crystal & symmetry & case & functional & remark & result & measured \\
\hline
tetragonal Sr2Fe2OS2Cl2 & I4/mmm & +2% axial strain along [001] at fixed cross-section & PBEsol+DMFT & - & largest lasting moment of a d shell in the paramagnet 3.834 μB; largest instantaneous moment of a d shell 3.857 μB & - \\
cubic TaCu2In & Fm-3m & +2% (110) biaxial strain & r2SCAN+SOC & - & density of states within about 0.2 eV of the Fermi level 0.441 states/eV per atom; mean Fermi velocity 3.440 10⁵ m/s & - \\
tetragonal YSe2 & P4/nmm & - & optPBE-vdW & - & density of states within about 0.4 eV of the Fermi level 0.161 states/eV per atom & - \\
monoclinic InNbO4 & P2/c & at p = 8 GPa & r2SCAN & without LO-TO splitting & top optical phonon 843 cm-1 & InNbO4 (P2/c) at ambient pressure: highest zone-centre phonon 817 cm⁻¹ (powder, Raman spectroscopy) \\
cubic Na2TaBiO6 & Fm-3m & - & LDA & - & calculated smallest direct gap 1.122 eV & - \\
NiAu8 & I4/mmm & - & AM05 & - & volume 16.2 Å³/atom & - \\
InGa3AsBi3 & Amm2 & +0.5% biaxial strain in the (001) plane & MACE-MPA-0+D3(BJ) (machine-learned potential) & - & energy relative to the unstrained cell 0.219 meV/atom; mean in-plane stress, positive in tension 0.227 GPa & - \\
orthorhombic GeSi4C5 & Imm2 & - & LDA & doubtful & hole mass (harmonic mean over directions) 0.542 m_e & - \\
monoclinic Sr6SbAs2Br3 & C2/m & - & optB88-vdW & - & hole mass (harmonic mean over directions) 0.534 m_e; energy of mixing from Sr2SbBr and Sr2AsBr in the R-3m structure 4.448 meV/atom & - \\
tetragonal SrGaAlS4 & P4/nbm & - & r2SCAN & without LO-TO splitting & top optical phonon 488 cm-1 & - \\
monoclinic CaOBr & C2/m & - & HSE06+BSE & - & binding energy of the lowest direct exciton 2.771 eV & - \\
tetragonal NiFe2ZnN & P4/mmm & - & HSE06 & - & density of states within about 0.2 eV of the Fermi level 0.260 states/eV per atom; spin polarisation near the Fermi level -64.97 %; largest spin moment on one atom 2.875 μB & - \\
Ba2GeO4 & Pnma & - & r2SCAN & - & energy of formation -2.72 eV/atom & - \\
orthorhombic TaWAs2 & Imm2 & - & LDA & - & transverse speed of sound in a polycrystal 2.889 km/s; elastic Debye temperature 379.2 K & - \\
LaPd2Au4 & I4/mmm & - & HSE06 & doubtful: it includes the strain energy of another functional's geometry & energy of formation -0.57 eV/atom & - \\
Ba4AsBr4Cl & Immm & - & HSE06 & - & mean distance from Cl to its 4 nearest neighbours 3.263 Å & - \\
BaSrMo2O8 & Pm & +1.6% biaxial strain in the (100) plane & r2SCAN & - & energy relative to the unstrained cell 1.322 meV/atom; mean in-plane stress, positive in tension 0.817 GPa & - \\
orthorhombic Rb4Br2IClF4 & Amm2 & - & SevenNet-l3i5 (machine-learned potential) & - & bulk modulus 15 GPa & - \\
BeHgS2 & Cm & - & MACE-MPA-0 (machine-learned potential) & - & shear modulus (Hill average) 28.59 GPa; Young's modulus (Hill average) 74.47 GPa; Poisson's ratio (Hill average) 0.302; longitudinal speed of sound in a polycrystal 4.172 km/s; transverse speed of sound in a polycrystal 2.221 km/s; elastic Debye temperature 274.0 K & - \\
Hf4CN & Cmmm & - & r2SCAN & - & lattice constant a 7.576 Å; lattice constant b 7.589 Å; lattice constant c 3.300 Å; density 12.95 g/cm³; mean distance to the nearest neighbour 2.246 Å & - \\
BaFe2C2 & I4/mmm & - & HSE06 & - & volume 13.6 Å³/atom & - \\
cubic TiPdZnIn & F-43m & - & PBEsol & - & bulk modulus 134 GPa & - \\
kesterite Cu2ZnSnS4 & - & +3% axial strain along [001] at fixed cross-section & HSE12s & - & calculated smallest direct gap 1.702 eV; energy relative to the unstrained cell 5.280 meV/atom; uniaxial stress, positive in tension 2.756 GPa & - \\
rhombohedral Li2HfI6 & R-3 & - & r2SCAN+D3(BJ) & - & lowest optical phonon at the zone centre (negative if imaginary) 51.69 cm⁻¹ & - \\